Relaxed structures from a DFT study of Co on In's site in ZnInGaO4 (R3m)

They can include metastable forms and reference structures, such as a clean host or a free molecule. Learned potentials proposed many of the starting structures, and made any amorphous part.

A periodic cell (CoGa25In24O100Zn25), relaxed in r2SCAN:
175
Lattice="-8.2766 -4.7785 8.5883 0 9.557 8.5883 -8.2766 4.7785 -8.5883" pbc="T T T"
O -8.275 4.777 -6.228
Ga -9.904 3.837 -6.073
Ga -6.645 3.836 -6.071
Ga -8.275 6.657 -6.073
O -9.756 3.922 -4.102
O -6.794 3.922 -4.103
O -8.275 6.486 -4.102
In -13.229 1.916 -3.057
In -3.322 1.917 -3.056
In -9.9 1.969 -3.067
In -6.651 1.97 -3.067
In -11.517 4.774 -3.065
Co -8.276 4.777 -3.081
In -5.032 4.773 -3.067
In -9.894 7.586 -3.064
In -6.656 7.588 -3.068
In -8.275 10.498 -3.057
O -8.276 3.07 -2.06
O -9.751 5.629 -2.058
O -6.798 5.631 -2.061
O -11.566 2.876 -2.002
O -4.985 2.877 -2.002
O -8.274 8.577 -2.002
Zn -8.275 2.908 -0.083
Zn -9.894 5.712 -0.078
Zn -6.656 5.712 -0.084
Zn -11.582 2.869 -0.028
Zn -4.97 2.869 -0.027
Zn -8.275 8.595 -0.028
O -13.241 1.912 0.544
O -9.913 1.925 0.529
O -6.639 1.924 0.53
O -3.311 1.911 0.547
O -11.564 4.786 0.53
O -4.986 4.787 0.53
O -9.927 7.621 0.53
O -6.624 7.621 0.529
O -8.277 10.51 0.545
O -8.274 4.776 0.572
Ga -11.592 -0.955 2.518
Ga -8.275 -0.954 2.52
Ga -4.957 -0.955 2.519
O -13.26 -0.008 2.52
O -9.935 0.003 2.496
O -6.615 0.002 2.497
O -3.289 -0.008 2.52
Ga -13.246 1.907 2.515
Ga -9.926 1.914 2.511
Ga -6.625 1.913 2.511
Ga -3.305 1.908 2.518
O -14.913 2.852 2.522
O -11.588 2.864 2.491
O -8.275 2.863 2.521
O -4.963 2.865 2.489
O -1.638 2.852 2.52
Ga -14.899 4.771 2.518
Ga -11.581 4.779 2.511
Ga -8.274 4.777 2.526
Ga -4.97 4.78 2.511
Ga -1.652 4.77 2.519
O -13.24 5.727 2.497
O -9.931 5.733 2.515
O -6.618 5.734 2.521
O -3.31 5.727 2.497
Ga -13.239 7.643 2.52
Ga -9.929 7.639 2.511
Ga -6.621 7.639 2.511
Ga -3.312 7.643 2.52
O -11.58 8.602 2.497
O -8.275 8.603 2.491
O -4.97 8.602 2.496
Ga -11.582 10.517 2.519
Ga -8.275 10.518 2.515
Ga -4.969 10.516 2.518
O -9.927 11.488 2.521
O -6.623 11.487 2.52
O -11.615 -0.951 4.466
O -4.935 -0.951 4.467
O -8.275 -0.95 4.469
O -13.252 1.904 4.468
O -9.94 1.909 4.472
O -6.611 1.909 4.472
O -3.299 1.904 4.469
O -14.906 4.749 4.466
O -1.645 4.748 4.466
O -11.591 4.77 4.471
O -8.276 4.777 4.477
O -4.96 4.769 4.472
O -13.235 7.641 4.469
O -3.316 7.64 4.469
O -9.927 7.651 4.471
O -6.624 7.652 4.471
O -11.566 10.533 4.466
O -8.276 10.523 4.468
O -4.985 10.533 4.466
In -8.275 -2.863 5.54
In -9.949 0.001 5.539
In -6.601 0.001 5.539
In -11.597 2.86 5.545
In -8.276 2.861 5.542
In -4.953 2.859 5.547
In -13.249 5.716 5.539
In -9.934 5.735 5.542
In -6.617 5.735 5.542
In -3.302 5.715 5.539
In -14.892 8.597 5.54
In -11.575 8.614 5.538
In -8.276 8.611 5.545
In -4.976 8.614 5.539
In -1.659 8.596 5.54
O -9.942 -1.911 6.591
O -6.609 -1.91 6.59
O -11.63 0.944 6.597
O -8.275 0.948 6.601
O -4.92 0.943 6.598
O -13.273 3.789 6.597
O -9.937 3.818 6.603
O -6.615 3.818 6.603
O -3.278 3.788 6.598
O -14.9 6.678 6.59
O -11.592 6.692 6.6
O -8.276 6.695 6.603
O -4.959 6.691 6.601
O -1.651 6.677 6.59
O -13.234 9.563 6.59
O -9.919 9.599 6.597
O -6.633 9.598 6.597
O -3.317 9.564 6.59
Zn -9.931 -1.911 8.561
Zn -6.622 -1.911 8.56
Zn -11.593 0.954 8.567
Zn -8.276 0.952 8.571
Zn -4.958 0.954 8.568
Zn -13.246 3.817 8.567
Zn -9.931 3.823 8.573
Zn -6.621 3.822 8.573
Zn -3.305 3.816 8.568
Zn -14.897 6.689 8.56
Zn -11.59 6.691 8.57
Zn -8.276 6.689 8.573
Zn -4.962 6.691 8.571
Zn -1.656 6.69 8.56
Zn -13.242 9.556 8.56
Zn -9.929 9.562 8.567
Zn -6.623 9.562 8.567
Zn -3.31 9.556 8.561
O -8.276 -2.846 9.115
O -9.937 -0.004 9.137
O -6.615 -0.004 9.137
O -11.588 2.866 9.138
O -8.276 2.865 9.138
O -4.964 2.866 9.138
O -13.248 5.73 9.136
O -9.933 5.735 9.138
O -6.619 5.735 9.138
O -3.304 5.73 9.137
O -14.878 8.59 9.117
O -11.587 8.607 9.136
O -8.276 8.602 9.138
O -4.965 8.607 9.137
O -1.674 8.59 9.115
O -8.275 0.952 11.086
Ga -8.275 2.865 11.107
O -9.932 3.821 11.089
O -6.618 3.821 11.088
Ga -9.932 5.734 11.108
Ga -6.619 5.733 11.107
O -11.588 6.69 11.085
O -8.275 6.69 11.089
O -4.963 6.689 11.086
O -8.275 2.864 13.056
O -9.933 5.734 13.057
O -6.618 5.734 13.057
O -8.275 4.777 15.188
Zn -8.276 4.778 17.165

A periodic cell (CoGa25In24O100Zn25, charge -1, atomic moments summing to 2.9 μB), relaxed in r2SCAN:
175
Lattice="-8.2766 -4.7785 8.5883 0 9.557 8.5883 -8.2766 4.7785 -8.5883" pbc="T T T"
Zn -8.275 4.777 -8.574
O -8.274 4.776 -6.165
Ga -9.922 3.825 -6.048
Ga -6.627 3.825 -6.049
Ga -8.275 6.678 -6.048
O -9.896 3.841 -4.126
O -6.65 3.838 -4.128
O -8.277 6.641 -4.124
In -9.904 1.958 -3.051
In -6.648 1.958 -3.051
In -13.231 1.916 -3.041
In -3.32 1.916 -3.041
In -11.53 4.778 -3.048
Co -8.276 4.775 -3.037
In -5.021 4.778 -3.048
In -9.903 7.598 -3.046
In -6.649 7.598 -3.047
In -8.276 10.501 -3.041
O -11.586 2.864 -1.98
O -8.276 2.907 -1.997
O -4.964 2.864 -1.98
O -9.907 5.721 -1.993
O -6.651 5.719 -1.995
O -8.275 8.603 -1.98
Zn -8.275 2.886 -0.054
Zn -9.915 5.726 -0.053
Zn -6.637 5.725 -0.054
Zn -11.577 2.872 -0.016
Zn -4.973 2.871 -0.015
Zn -8.276 8.59 -0.015
O -13.236 1.915 0.548
O -3.315 1.914 0.549
O -8.277 10.505 0.547
O -9.923 1.914 0.555
O -6.627 1.913 0.556
O -11.581 4.783 0.556
O -8.276 4.779 0.574
O -4.971 4.783 0.556
O -9.933 7.639 0.557
O -6.619 7.638 0.556
Ga -11.588 -0.954 2.526
Ga -8.276 -0.956 2.526
Ga -4.962 -0.954 2.526
O -13.237 0.003 2.492
O -9.929 0 2.507
O -6.621 -0.001 2.508
O -3.313 0.002 2.494
Ga -13.239 1.912 2.521
Ga -9.927 1.912 2.523
Ga -6.624 1.912 2.522
Ga -3.312 1.912 2.521
O -14.892 2.867 2.495
O -11.58 2.869 2.501
O -8.275 2.865 2.525
O -4.971 2.869 2.5
O -1.658 2.867 2.494
Ga -14.896 4.774 2.526
Ga -11.583 4.78 2.522
Ga -8.276 4.778 2.525
Ga -4.968 4.78 2.522
Ga -1.655 4.774 2.526
O -13.241 5.734 2.508
O -9.932 5.734 2.525
O -6.619 5.734 2.525
O -3.309 5.733 2.508
Ga -13.242 7.644 2.526
Ga -9.931 7.641 2.523
Ga -6.62 7.641 2.523
Ga -3.31 7.644 2.526
O -11.587 8.599 2.508
O -8.275 8.593 2.501
O -4.964 8.599 2.507
Ga -11.584 10.512 2.525
Ga -8.276 10.508 2.52
Ga -4.968 10.512 2.525
O -9.929 11.461 2.493
O -6.621 11.46 2.491
O -11.596 -0.953 4.474
O -8.276 -0.957 4.477
O -4.955 -0.954 4.474
O -13.237 1.916 4.464
O -9.934 1.91 4.477
O -6.618 1.91 4.477
O -3.316 1.916 4.464
O -14.9 4.767 4.474
O -11.589 4.776 4.477
O -8.276 4.778 4.481
O -4.964 4.776 4.477
O -1.652 4.767 4.475
O -13.242 7.645 4.477
O -9.931 7.648 4.477
O -6.622 7.647 4.477
O -3.31 7.645 4.477
O -11.579 10.519 4.473
O -8.276 10.505 4.464
O -4.972 10.518 4.474
In -9.942 -0.001 5.547
In -6.61 -0.001 5.547
In -11.598 2.86 5.549
In -8.276 2.863 5.546
In -4.956 2.861 5.55
In -13.248 5.724 5.547
In -9.934 5.735 5.546
In -6.618 5.735 5.546
In -3.305 5.724 5.547
In -11.581 8.61 5.547
In -8.276 8.612 5.549
In -4.97 8.61 5.548
In -8.276 -2.867 5.556
In -14.896 8.6 5.556
In -1.656 8.6 5.556
O -9.933 -1.912 6.607
O -6.617 -1.912 6.607
O -11.598 0.949 6.604
O -4.955 0.949 6.604
O -8.276 0.952 6.607
O -13.254 3.815 6.604
O -9.934 3.821 6.609
O -6.62 3.821 6.609
O -3.3 3.816 6.604
O -14.898 6.686 6.607
O -11.589 6.691 6.607
O -8.277 6.692 6.609
O -4.963 6.691 6.607
O -1.653 6.686 6.606
O -13.24 9.559 6.607
O -9.93 9.571 6.603
O -6.622 9.57 6.603
O -3.311 9.558 6.607
Zn -9.931 -1.911 8.579
Zn -6.62 -1.91 8.578
Zn -11.594 0.954 8.57
Zn -8.276 0.955 8.575
Zn -4.958 0.954 8.57
Zn -13.247 3.816 8.57
Zn -9.933 3.822 8.576
Zn -6.62 3.822 8.576
Zn -3.306 3.816 8.57
Zn -14.896 6.687 8.578
Zn -11.587 6.69 8.575
Zn -8.276 6.691 8.576
Zn -4.965 6.69 8.575
Zn -1.656 6.688 8.577
Zn -13.24 9.557 8.578
Zn -9.928 9.565 8.57
Zn -6.623 9.564 8.569
Zn -3.311 9.556 8.579
O -8.275 -2.851 9.134
O -9.934 0.006 9.141
O -6.618 0.006 9.14
O -11.586 2.867 9.144
O -8.276 2.868 9.144
O -4.967 2.867 9.144
O -13.237 5.728 9.14
O -9.93 5.733 9.144
O -6.623 5.733 9.144
O -3.315 5.728 9.14
O -14.881 8.591 9.133
O -11.579 8.601 9.14
O -8.276 8.6 9.143
O -4.973 8.6 9.14
O -1.669 8.591 9.134
O -8.275 0.955 11.092
Ga -8.276 2.865 11.115
O -9.93 3.822 11.094
O -6.621 3.822 11.095
Ga -9.932 5.734 11.115
Ga -6.62 5.734 11.115
O -11.586 6.689 11.091
O -8.275 6.688 11.094
O -4.965 6.688 11.091
O -8.276 2.867 13.065
O -9.931 5.733 13.066
O -6.621 5.733 13.066
O -8.275 4.777 15.209

A periodic cell (CoGa25In24O100Zn25, charge +1, atomic moments summing to 1 μB), relaxed in r2SCAN:
175
Lattice="-8.2766 -4.7785 8.5883 0 9.557 8.5883 -8.2766 4.7785 -8.5883" pbc="T T T"
O -8.275 4.777 -6.228
Ga -9.9 3.838 -6.096
Ga -6.649 3.838 -6.091
Ga -8.275 6.654 -6.096
O -9.723 3.945 -4.071
O -6.821 3.937 -4.075
O -8.279 6.447 -4.071
In -13.236 1.912 -3.063
In -3.312 1.911 -3.062
In -9.908 1.952 -3.067
In -6.64 1.951 -3.067
In -11.537 4.776 -3.063
Co -8.275 4.777 -3.052
In -5.011 4.773 -3.066
In -9.906 7.602 -3.063
In -6.645 7.603 -3.067
In -8.275 10.505 -3.063
O -8.272 3.112 -2.06
O -9.72 5.611 -2.054
O -6.834 5.605 -2.06
O -11.556 2.88 -2.01
O -4.989 2.879 -2.007
O -8.274 8.566 -2.01
Zn -11.587 2.865 -0.026
Zn -8.276 2.906 -0.05
Zn -4.965 2.865 -0.023
Zn -9.894 5.711 -0.041
Zn -6.656 5.711 -0.047
Zn -8.275 8.601 -0.026
O -9.913 1.931 0.528
O -6.639 1.93 0.528
O -11.56 4.781 0.528
O -4.992 4.783 0.527
O -9.921 7.619 0.528
O -6.63 7.617 0.527
O -13.245 1.908 0.559
O -3.305 1.907 0.559
O -8.273 4.774 0.58
O -8.276 10.515 0.559
Ga -11.593 -0.956 2.519
Ga -8.274 -0.954 2.518
Ga -4.955 -0.956 2.519
O -13.273 -0.015 2.546
O -9.937 0.005 2.496
O -6.611 0.005 2.497
O -3.274 -0.015 2.546
Ga -13.252 1.902 2.529
Ga -9.929 1.913 2.518
Ga -6.62 1.913 2.518
Ga -3.298 1.903 2.529
O -14.925 2.841 2.549
O -1.624 2.842 2.546
O -11.596 2.859 2.499
O -8.275 2.863 2.519
O -4.955 2.86 2.495
Ga -14.899 4.768 2.519
Ga -11.582 4.776 2.519
Ga -8.275 4.777 2.543
Ga -4.967 4.776 2.518
Ga -1.65 4.768 2.519
O -13.238 5.722 2.496
O -9.931 5.733 2.514
O -6.618 5.733 2.518
O -3.31 5.722 2.496
Ga -13.237 7.642 2.519
Ga -9.927 7.641 2.519
Ga -6.622 7.642 2.518
Ga -3.311 7.642 2.518
O -11.575 8.603 2.496
O -8.274 8.611 2.498
O -4.973 8.602 2.495
Ga -11.58 10.518 2.519
Ga -8.274 10.524 2.529
Ga -4.969 10.517 2.518
O -9.924 11.504 2.549
O -6.624 11.501 2.546
O -11.611 -0.952 4.467
O -4.936 -0.951 4.468
O -8.274 -0.949 4.466
O -13.258 1.899 4.491
O -9.941 1.909 4.476
O -6.609 1.91 4.476
O -3.296 1.901 4.488
O -1.646 4.749 4.467
O -14.904 4.751 4.467
O -11.59 4.768 4.476
O -8.276 4.777 4.487
O -4.96 4.767 4.476
O -13.233 7.639 4.466
O -3.316 7.638 4.465
O -9.925 7.651 4.475
O -6.625 7.652 4.476
O -11.567 10.53 4.467
O -8.275 10.53 4.49
O -4.982 10.529 4.467
In -8.275 -2.868 5.528
In -9.941 0.001 5.541
In -6.608 0.002 5.54
In -13.243 5.72 5.541
In -3.307 5.72 5.54
In -14.894 8.598 5.528
In -11.576 8.607 5.541
In -4.973 8.606 5.54
In -1.655 8.598 5.528
In -11.591 2.862 5.558
In -8.275 2.861 5.55
In -4.96 2.862 5.559
In -9.934 5.734 5.552
In -6.617 5.734 5.551
In -8.275 8.605 5.558
O -9.94 -1.911 6.587
O -6.609 -1.911 6.586
O -11.63 0.941 6.602
O -8.274 0.946 6.608
O -4.92 0.941 6.604
O -13.274 3.788 6.601
O -9.934 3.819 6.61
O -6.617 3.819 6.61
O -3.276 3.789 6.603
O -14.899 6.677 6.587
O -11.593 6.692 6.607
O -8.275 6.693 6.61
O -4.958 6.691 6.607
O -1.651 6.677 6.586
O -13.233 9.562 6.587
O -9.919 9.599 6.601
O -6.631 9.599 6.601
O -3.316 9.561 6.587
Zn -9.931 -1.914 8.551
Zn -6.62 -1.915 8.55
Zn -8.275 0.947 8.577
Zn -11.591 0.952 8.574
Zn -4.96 0.952 8.575
Zn -13.246 3.818 8.574
Zn -9.931 3.821 8.578
Zn -6.62 3.821 8.579
Zn -3.305 3.818 8.575
Zn -14.898 6.689 8.552
Zn -11.592 6.692 8.577
Zn -8.275 6.689 8.578
Zn -4.959 6.692 8.577
Zn -1.653 6.689 8.55
Zn -13.242 9.557 8.552
Zn -9.93 9.562 8.574
Zn -6.62 9.561 8.573
Zn -3.309 9.557 8.551
O -8.275 -2.853 9.107
O -9.938 -0.016 9.141
O -6.613 -0.017 9.142
O -11.591 2.862 9.137
O -8.275 2.859 9.137
O -4.959 2.862 9.138
O -13.257 5.733 9.141
O -9.935 5.735 9.136
O -6.615 5.736 9.137
O -3.293 5.734 9.142
O -14.883 8.592 9.11
O -11.594 8.613 9.141
O -8.275 8.606 9.138
O -4.956 8.613 9.142
O -1.667 8.592 9.107
O -8.274 0.949 11.087
Ga -8.274 2.865 11.104
O -9.932 3.819 11.086
O -6.616 3.819 11.086
Ga -9.93 5.733 11.104
Ga -6.619 5.733 11.104
O -11.589 6.69 11.086
O -8.274 6.691 11.086
O -4.959 6.69 11.088
O -9.934 5.734 13.05
O -8.275 2.861 13.05
O -6.616 5.734 13.05
O -8.274 4.776 15.174
Zn -8.274 4.776 17.139

A periodic cell (CoGa9In8O36Zn9), relaxed in HSE06 with forces of up to 0.18 eV/Å left:
63
Lattice="-4.966 -8.6013 0 4.966 -8.6013 0 -1.6553 -4.7785 8.5883" pbc="T T T"
Zn -0.002 -17.202 0.012
O 0.024 -15.252 0.537
O 3.289 -9.598 0.538
O -1.641 -12.418 0.556
O 1.667 -12.432 0.603
O -3.287 -9.571 0.554
O 0.002 -9.573 0.555
O -1.684 -6.681 0.559
O 1.662 -6.694 0.562
O -0.021 -3.803 0.56
O -0.002 -17.201 2.357
Ga 0.008 -15.315 2.536
O -1.634 -14.343 2.548
Ga -1.645 -12.421 2.525
Ga 1.659 -12.425 2.548
O 0.005 -11.471 2.537
Ga 0.003 -9.567 2.526
Ga 3.336 -9.551 2.537
Ga -3.331 -9.544 2.537
Ga -1.665 -6.69 2.531
Ga 1.665 -6.695 2.534
O 0.002 -5.735 2.505
Ga -0.004 -3.814 2.532
O 1.642 -14.346 2.598
O -3.307 -11.458 2.551
O 3.314 -11.451 2.597
O -1.662 -8.609 2.55
O 1.673 -8.615 2.55
O -1.481 -18.052 4.513
O -0.005 -15.495 4.511
O -3.31 -15.291 4.492
O -4.96 -12.431 4.497
O -1.658 -12.426 4.482
O 1.661 -12.427 4.497
O 0 -9.554 4.483
O -3.481 -9.459 4.506
O -1.646 -6.691 4.497
Co -0.001 -17.199 5.523
In -1.627 -14.374 5.533
In 1.632 -14.376 5.534
In 0 -11.469 5.547
In -3.328 -11.43 5.533
In 3.335 -11.429 5.536
In -1.698 -8.604 5.533
In 1.703 -8.604 5.532
In -0.002 -5.733 5.59
O -1.489 -16.342 6.534
O -4.96 -10.316 6.52
O -3.476 -7.748 6.522
O -3.293 -13.372 6.595
O -0.003 -13.395 6.582
O -1.67 -10.503 6.592
O 1.667 -10.5 6.581
O 0.003 -7.663 6.595
O -1.669 -4.771 6.607
Zn -0.003 -19.071 8.5
Zn -1.615 -16.271 8.524
Zn 1.617 -16.266 8.502
Zn -3.298 -19.111 8.566
Zn -3.309 -13.381 8.57
Zn 0.003 -13.394 8.565
Zn -1.665 -10.508 8.587
Zn 0.001 -7.647 8.57

A periodic cell (CoGa9In8O36Zn9, charge -1, net moment 3 μB), relaxed in HSE06:
63
Lattice="-4.966 -8.6013 0 4.966 -8.6013 0 -1.6553 -4.7785 8.5883" pbc="T T T"
Zn -0.002 -17.202 0.015
O 0.007 -15.277 0.568
O -1.648 -12.422 0.563
O 1.656 -12.425 0.572
O -3.299 -9.564 0.564
O 0.001 -9.565 0.563
O 3.301 -9.571 0.568
O -1.663 -6.689 0.553
O 1.658 -6.692 0.556
O -0.005 -3.817 0.553
O 0.005 -17.205 2.456
O -1.655 -14.336 2.507
O 1.665 -14.337 2.524
Ga -1.651 -12.426 2.533
Ga 1.662 -12.427 2.533
O -3.309 -11.477 2.506
O 0.005 -11.471 2.526
O 3.317 -11.476 2.524
Ga 0.004 -9.559 2.533
O -1.646 -8.598 2.505
O 1.657 -8.6 2.507
Ga -1.654 -6.689 2.523
Ga 1.657 -6.69 2.528
O 0.003 -5.735 2.482
Ga 0 -3.824 2.523
Ga 0.007 -15.295 2.558
Ga -3.309 -9.557 2.556
Ga 3.318 -9.561 2.558
O -1.644 -18.151 4.478
O -3.323 -15.284 4.469
O 0 -15.304 4.478
O -4.962 -12.442 4.47
O -1.657 -12.428 4.482
O 1.662 -12.428 4.487
O -3.312 -9.556 4.473
O 0.002 -9.553 4.482
O -1.638 -6.684 4.47
Co 0 -17.202 5.543
In -1.639 -14.366 5.54
In 1.642 -14.365 5.542
In 0.002 -11.469 5.542
In -3.328 -11.44 5.54
In 3.331 -11.442 5.542
In -1.688 -8.599 5.541
In 1.691 -8.6 5.54
In -0.002 -5.732 5.563
O -1.653 -16.247 6.586
O -3.304 -13.375 6.598
O -0.002 -13.373 6.606
O -4.965 -10.501 6.581
O -1.65 -10.515 6.604
O 1.65 -10.513 6.606
O -3.319 -7.65 6.581
O 0 -7.651 6.598
O -1.662 -4.774 6.611
Zn -0.006 -19.102 8.531
Zn -1.645 -16.254 8.535
Zn 1.642 -16.248 8.531
Zn -3.302 -19.114 8.579
Zn -3.31 -13.383 8.571
Zn 0.004 -13.388 8.579
Zn -1.658 -10.511 8.577
Zn 0.003 -7.645 8.571

A periodic cell (CoGa9In8O36Zn9, charge +4), relaxed in HSE06 with forces of up to 0.12 eV/Å left:
63
Lattice="-4.966 -8.6013 0 4.966 -8.6013 0 -1.6553 -4.7785 8.5883" pbc="T T T"
Zn -1.678 -8.559 0.039
Zn -0.006 -5.734 0.018
O 0.001 -15.236 0.298
Zn 0.018 -11.436 0.324
O -1.655 -12.424 0.542
O -3.326 -9.556 0.525
O 3.299 -9.588 0.537
O 1.666 -12.441 0.61
O 0.016 -9.501 0.572
O 1.683 -6.688 0.57
O -1.689 -6.639 0.61
O -0.009 -3.814 0.551
Ga -0.029 -15.264 2.146
O -0.004 -17.093 2.447
Ga -1.669 -12.409 2.505
O 0.004 -11.454 2.472
Ga -3.352 -9.518 2.455
Ga -0.004 -9.52 2.535
Ga 3.369 -9.547 2.511
O -1.696 -8.598 2.548
Ga 1.689 -6.679 2.535
Ga 0.003 -3.809 2.522
O -1.58 -14.348 2.608
Ga 1.649 -12.449 2.583
O 3.307 -11.46 2.608
O -3.319 -11.425 2.558
Ga -1.693 -6.687 2.582
O 0.003 -5.735 2.582
O 1.533 -14.4 2.655
O 1.715 -8.605 2.682
O -1.645 -12.349 4.443
O -3.249 -15.247 4.547
O 1.615 -12.476 4.499
O -4.931 -12.391 4.54
O -0.036 -9.571 4.454
O -3.488 -9.448 4.514
O -1.712 -6.697 4.541
O -1.359 -18.157 4.563
O -0.44 -15.849 5.037
In 1.688 -8.624 5.319
In -1.779 -14.119 5.541
In -3.292 -11.454 5.488
In 3.282 -11.502 5.453
In 0.01 -11.449 5.52
Co 0.171 -17.45 5.586
In 1.659 -14.37 5.604
In -1.615 -8.609 5.559
In -0.008 -5.747 5.583
O -1.092 -16.254 6.262
O -0.026 -13.446 6.524
O 1.692 -10.448 6.474
O -3.443 -7.884 6.51
O -3.359 -13.303 6.643
O -1.698 -10.532 6.578
O -4.927 -10.259 6.571
O 0.074 -7.679 6.555
O -1.675 -4.777 6.568
Zn 1.598 -10.456 8.436
Zn 0.018 -13.373 8.549
Zn -0.005 -7.642 8.534
Zn -1.667 -4.819 8.517
Zn -4.917 -10.457 8.559
Zn -3.333 -7.68 8.567

A periodic cell (CoGa9In8O36Zn9, charge +3, net moment 1 μB), relaxed in HSE06 with forces of up to 0.43 eV/Å left:
63
Lattice="-4.966 -8.6013 0 4.966 -8.6013 0 -1.6553 -4.7785 8.5883" pbc="T T T"
Zn -1.684 -8.563 0.046
Zn -0.008 -5.743 0.027
O 0.003 -15.239 0.303
Zn 0.032 -11.443 0.322
O -1.648 -12.418 0.542
O -3.332 -9.559 0.537
O 3.299 -9.589 0.539
O 1.665 -12.456 0.624
O 0.022 -9.509 0.564
O 1.703 -6.694 0.57
O -1.703 -6.648 0.617
O -0.009 -3.818 0.56
Ga -0.023 -15.258 2.143
O -0.007 -17.088 2.451
Ga -1.671 -12.402 2.514
O 0.004 -11.453 2.481
O -3.32 -11.434 2.546
Ga -3.354 -9.524 2.48
Ga -0.005 -9.524 2.538
Ga 3.366 -9.547 2.513
O -1.689 -8.611 2.531
Ga 1.693 -6.679 2.532
O 0.009 -5.759 2.545
Ga 0 -3.826 2.532
O -1.575 -14.339 2.613
Ga 1.655 -12.448 2.593
O 3.306 -11.456 2.596
Ga -1.691 -6.697 2.572
O 1.528 -14.403 2.696
O 1.708 -8.607 2.68
O -1.377 -18.14 4.542
O -3.256 -15.244 4.536
O 1.628 -12.459 4.512
O -4.944 -12.439 4.505
O -1.655 -12.329 4.453
O -0.038 -9.564 4.458
O -3.473 -9.474 4.504
O -1.705 -6.713 4.528
O -0.441 -15.79 5
In 1.685 -8.619 5.322
In -1.781 -14.102 5.544
In 3.323 -11.489 5.488
In -3.32 -11.429 5.51
In 0.016 -11.44 5.549
Co 0.138 -17.425 5.554
In 1.656 -14.375 5.591
In -1.636 -8.62 5.58
In -0.02 -5.745 5.568
O -1.104 -16.216 6.252
O -0.022 -13.427 6.534
O 1.705 -10.43 6.483
O -4.918 -10.345 6.533
O -3.452 -7.857 6.518
O -3.364 -13.307 6.648
O -1.661 -10.529 6.605
O 0.07 -7.671 6.561
O -1.683 -4.789 6.575
Zn 1.605 -10.45 8.436
Zn 0.023 -13.373 8.544
Zn -4.909 -10.457 8.495
Zn -0.011 -7.643 8.545
Zn -1.667 -4.821 8.522
Zn -3.332 -7.688 8.566

A periodic cell (CoGa9In8O36Zn9, charge +4), relaxed in HSE06 with forces of up to 0.16 eV/Å left:
63
Lattice="-4.966 -8.6013 0 4.966 -8.6013 0 -1.6553 -4.7785 8.5883" pbc="T T T"
Zn 0.043 -11.497 0.018
Zn 4.886 -8.546 0.071
O 0.034 -15.238 0.46
O -3.259 -9.585 0.515
O -0.012 -9.563 0.546
O 3.281 -9.61 0.464
O -1.654 -12.412 0.55
O 1.669 -12.431 0.628
O -1.674 -6.665 0.57
O 1.666 -6.697 0.56
O -0.027 -3.814 0.572
O 0.019 -17.218 2.168
Ga 0.016 -15.298 2.488
O -1.602 -14.361 2.538
Ga -1.639 -12.425 2.536
O 0.009 -11.472 2.524
Ga 0.006 -9.571 2.543
Ga 3.321 -9.569 2.504
O -1.681 -8.61 2.546
O 1.698 -8.636 2.53
Ga 1.672 -6.699 2.534
O 1.625 -14.362 2.599
Ga 1.655 -12.426 2.578
O -3.315 -11.443 2.558
O 3.317 -11.432 2.597
Ga -3.305 -9.562 2.595
Ga -1.659 -6.682 2.557
O 0.006 -5.735 2.574
Ga -0.007 -3.821 2.559
O -1.402 -17.999 4.503
O -0.006 -15.615 4.504
O -3.277 -15.309 4.508
O -1.659 -12.437 4.475
O 1.683 -12.445 4.525
O 0.002 -9.546 4.477
O -3.526 -9.428 4.518
O -4.986 -12.402 4.567
O -1.678 -6.681 4.562
Co -0.002 -17.204 5.537
In -1.652 -14.353 5.516
In 1.629 -14.366 5.539
In -3.3 -11.46 5.524
In -0.006 -11.466 5.516
In 3.315 -11.431 5.534
In -1.66 -8.609 5.536
In 1.671 -8.597 5.517
In 0.019 -5.745 5.58
O -1.426 -16.379 6.535
O -0.008 -13.431 6.545
O 1.691 -10.485 6.545
O -4.963 -10.201 6.511
O -3.557 -7.792 6.52
O -3.298 -13.37 6.603
O -1.69 -10.496 6.568
O 0.002 -7.66 6.603
O -1.665 -4.774 6.732
Zn -0.047 -13.355 8.522
Zn 1.617 -10.483 8.523
Zn -4.924 -10.438 8.546
Zn -3.35 -7.72 8.548
Zn -3.257 -13.309 8.554
Zn -1.658 -10.508 8.569
Zn -0.025 -7.724 8.556

A periodic cell (CoGa9In8O36Zn9, net moment 2 μB), relaxed in HSE06:
63
Lattice="-4.966 -8.6013 0 4.966 -8.6013 0 -1.6553 -4.7785 8.5883" pbc="T T T"
Zn -0.006 -17.194 0.01
O -1.644 -12.4 0.544
O 3.296 -9.592 0.54
O 0.001 -15.258 0.553
O 1.67 -12.431 0.588
O -3.298 -9.559 0.556
O 0.009 -9.573 0.562
O -1.656 -6.709 0.568
O 1.656 -6.701 0.558
O -0.025 -3.808 0.556
O -0.001 -17.18 2.404
Ga 0.003 -15.271 2.53
O -1.665 -14.316 2.51
O 1.674 -14.33 2.54
Ga -1.656 -12.406 2.523
Ga 1.669 -12.417 2.543
O 0.007 -11.474 2.527
O -3.317 -11.448 2.534
Ga 0.008 -9.57 2.53
Ga -3.338 -9.54 2.538
Ga 3.344 -9.545 2.535
Ga -1.654 -6.699 2.532
Ga 1.661 -6.694 2.53
O 0.004 -5.736 2.505
Ga -0.005 -3.816 2.535
O 3.32 -11.439 2.579
O -1.664 -8.622 2.563
O 1.682 -8.618 2.555
O -1.48 -18.065 4.537
O -3.305 -15.302 4.489
O -0.004 -15.317 4.455
O -4.961 -12.448 4.489
O -1.668 -12.402 4.48
O 1.671 -12.409 4.493
O 0.006 -9.555 4.484
O -3.476 -9.478 4.524
O -1.654 -6.701 4.495
Co -0.001 -17.211 5.536
In -1.626 -14.357 5.506
In 1.628 -14.358 5.511
In 0.001 -11.465 5.544
In -1.694 -8.61 5.522
In 1.699 -8.604 5.531
In -3.335 -11.455 5.557
In 3.341 -11.454 5.562
In -0.001 -5.742 5.572
O -1.484 -16.334 6.53
O -3.488 -7.745 6.515
O -3.284 -13.406 6.595
O -0.003 -13.38 6.587
O -4.96 -10.498 6.594
O -1.668 -10.498 6.592
O 1.666 -10.497 6.587
O -0.003 -7.666 6.594
O -1.679 -4.802 6.607
Zn -1.614 -16.267 8.533
Zn 1.62 -16.261 8.511
Zn -4.959 -10.507 8.549
Zn -3.305 -13.395 8.567
Zn 0.006 -13.391 8.562
Zn -1.663 -10.512 8.584
Zn 1.655 -10.498 8.573
Zn -0.008 -7.638 8.571
